{"compound": "Sc6In2BO", "space_group": "Fm-3m, cubic", "method": "r2SCAN meta-GGA", "permittivity at 633 nm (ε1)": 12, "permittivity at 633 nm (ε2)": 17}
{"compound": "CaPtInSn", "space_group": "Amm2", "method": "r2SCAN meta-GGA", "elastic constant (C11) [GPa]": 106, "elastic constant (C12) [GPa]": 78.5, "elastic constant (C13) [GPa]": 44.4, "elastic constant (C22) [GPa]": 136, "elastic constant (C23) [GPa]": 45.1, "elastic constant (C33) [GPa]": 121}
{"compound": "Mg2Zn5", "space_group": "Ibam, orthorhombic", "method": "r2SCAN meta-GGA", "mean Bader basin volume (Mg) [Å³]": 6.6, "mean Bader basin volume (Zn) [Å³]": 20.0}
{"compound": "Y8GeP3S4", "space_group": "R-3m, rhombohedral", "method": "r2SCAN meta-GGA", "states at the Fermi level [per eV per atom]": 0.29}
{"compound": "Ga2(SeO4)3", "space_group": "R-3", "method": "r2SCAN meta-GGA", "bulk modulus [GPa]": 58}
{"compound": "LaZr2Pd9", "space_group": "P4/mmm, tetragonal", "method": "r2SCAN meta-GGA", "interband ε2 (0.5 eV)": 10, "interband ε2 (0.75 eV)": 4.2, "interband ε2 (1 eV)": 4.4, "interband ε2 (1.25 eV)": 11, "interband ε2 (1.5 eV)": 16, "interband ε2 (2 eV)": 35}
{"compound": "CuUF6", "space_group": "P-1, triclinic", "method": "r²SCAN+U shifted to the HSE06 gap", "refractive index at long wavelengths": 1.91, "electronic permittivity": 3.65, "refractive index at 589 nm": 4.13, "birefringence at long wavelengths": 0.600, "birefringence at 589 nm": 4.127, "onset of direct absorption at 1 per μm [eV]": 2.08}
{"compound": "Na2BiSnCl8", "space_group": "P2/m, monoclinic", "method": "r²SCAN+rVV10", "sizes of spin moments (with spin-orbit coupling, Sn) [μB]": 0.23}
{"compound": "MgSnN2", "space_group": "I-42d", "experiment": "MgSnN2 (alloy, Fm-3m): band gap 2.3 eV", "method": "HSE06 hybrid DFT", "calculated band gap [eV]": 2.18}
{"compound": "YbMgPd", "space_group": "Pnma, orthorhombic", "method": "r2SCAN meta-GGA", "mean Bader basin volume (Yb) [Å³]": 18.3, "mean Bader basin volume (Mg) [Å³]": 8.0, "mean Bader basin volume (Pd) [Å³]": 38.2}
{"compound": "AuInTe2", "space_group": "P-4m2, tetragonal", "method": "r²SCAN+rVV10", "energy of formation [eV/atom]": -0.24}
{"compound": "La2RhAu3Ga4", "space_group": "P-4m2, tetragonal", "method": "r2SCAN meta-GGA", "plasma frequency [eV]": 4.08, "rms Fermi velocity [×10⁵ m/s]": 4.96, "resistivity times mean free path [×10⁻¹⁶ Ω m²]": 15.2, "lowest plasma frequency [eV]": 1.88, "highest plasma frequency [eV]": 4.82, "resistivity times mean free path along best axis [×10⁻¹⁶ Ω m²]": 10.9}
{"compound": "Au8Al2Ge", "space_group": "C2/m, monoclinic", "method": "r2SCAN meta-GGA", "calculated band gap with spin-orbit coupling [eV]": 0.00}
{"compound": "ZrNiRhPt", "space_group": "Pmmm, orthorhombic", "method": "r2SCAN meta-GGA", "nearest neighbours (Ni–Pt) [Å]": 2.72, "nearest neighbours (Zr–Rh) [Å]": 2.72}
{"compound": "NbNiRh", "space_group": "Amm2", "method": "r2SCAN meta-GGA", "remark": "metallic, and in good metals electrons carry most of the heat", "bulk over shear modulus": 3.61, "longitudinal sound speed [km/s]": 5.60, "transverse sound speed [km/s]": 2.52, "mean sound speed [km/s]": 2.84, "Debye temperature [K]": 350, "minimum lattice thermal conductivity [W/(m K)]": 1.0}
{"compound": "La2Mg15Zn2", "space_group": "R-3m, rhombohedral", "method": "r2SCAN meta-GGA", "states at the Fermi level per eV per atom of its element (La 5d)": 1.19, "states at the Fermi level per eV per atom of its element (La 4f)": 0.10, "states at the Fermi level per eV per atom of its element (Zn 3d)": 0.003}
{"compound": "Ti5Ta2Nb4", "space_group": "C2/m, monoclinic", "method": "r2SCAN meta-GGA", "volume [Å³/atom]": 17.7}
{"compound": "Mg2FeIr5Si2", "space_group": "P4/mbm, tetragonal", "method": "r2SCAN meta-GGA", "sizes of spin moments (with spin-orbit coupling, Fe) [μB]": 3.39, "net spin moment (with spin-orbit coupling) [μB per formula unit]": 4.47}
{"compound": "C8H12CdN8O4", "space_group": "P2_1/c, monoclinic", "method": "r2SCAN meta-GGA", "r2SCAN gap without the coupling [eV]": 3.34}
{"compound": "Zr2Pd2Cu", "space_group": "P4/mbm, tetragonal", "method": "r2SCAN meta-GGA", "electrons per atom (filled shells, Zr 4d)": 3.0, "band centre from the Fermi level (filled shells, Zr 4d) [eV]": -2.42, "electrons per atom (filled shells, Pd 4d)": 9.2, "band centre from the Fermi level (filled shells, Pd 4d) [eV]": -4.14, "electrons per atom (filled shells, Cu 3d)": 9.7, "band centre from the Fermi level (filled shells, Cu 3d) [eV]": -2.53}
{"compound": "Eu2Be2SiO7", "space_group": "P-42_1m, tetragonal", "system": "151Eu Mössbauer spectrum", "method": "r2SCAN meta-GGA", "isomer shift against EuF3 (Eu) [mm/s]": 1.4}
{"compound": "BaMgIn6", "space_group": "P4/mmm", "method": "r2SCAN meta-GGA", "plasma frequency [eV]": 4.38, "rms Fermi velocity [×10⁵ m/s]": 8.46, "resistivity times mean free path [×10⁻¹⁶ Ω m²]": 23.2, "lowest plasma frequency [eV]": 3.20, "highest plasma frequency [eV]": 4.87, "resistivity times mean free path along best axis [×10⁻¹⁶ Ω m²]": 19.5}
{"compound": "Pd2Sn4Sb", "space_group": "R-3m", "method": "r2SCAN meta-GGA", "volume [Å³/atom]": 24.1}
{"compound": "BaPtInSn2", "space_group": "Imm2, orthorhombic", "method": "r2SCAN meta-GGA", "permittivity at 633 nm (ε1)": -1.5, "permittivity at 633 nm (ε2)": 18}
{"compound": "ScAm2TaO7", "space_group": "Imma", "method": "r2SCAN meta-GGA", "quadrupole coupling size (Ta) [MHz]": 2202, "highest NQR line (Ta) [MHz]": 466}
{"compound": "LaIrGe2", "space_group": "Cmcm, orthorhombic", "method": "r2SCAN meta-GGA", "states at Fermi level with spin-orbit coupling [per eV per atom]": 0.46}
{"compound": "Cu2At3", "space_group": "Imm2", "method": "r²SCAN+rVV10", "energy of formation [eV/atom]": -0.01}
{"compound": "Cu2GeTe2Se", "space_group": "Imm2", "method": "r²SCAN+rVV10", "field gradient Vzz (Cu) [×10²¹ V/m²]": -1.17, "field gradient's asymmetry (Cu)": 0.02, "quadrupole coupling size (Cu) [MHz]": 6.25, "highest NQR line (Cu) [MHz]": 3.13, "field gradient Vzz (Ge) [×10²¹ V/m²]": 6.47, "field gradient's asymmetry (Ge)": 0.91}
{"compound": "Zr2Cr2Si2C", "space_group": "C2/m, monoclinic", "method": "r2SCAN meta-GGA", "bulk modulus [GPa]": 156}
{"compound": "Mg3ZnAl12", "space_group": "P4/mmm, tetragonal", "method": "r2SCAN meta-GGA", "wavelength (dip in reflectance) [nm]": 720, "reflectance (dip in reflectance) [%]": 77}
{"compound": "BaFeSi4O10", "space_group": "P4/nmm, tetragonal", "method": "r²SCAN+U", "hole mass (in the ab plane) [m_e]": 32}
{"compound": "TiIr4Al5", "space_group": "P4/mmm, tetragonal", "method": "r2SCAN meta-GGA", "calculated band gap with spin-orbit coupling [eV]": 0.00}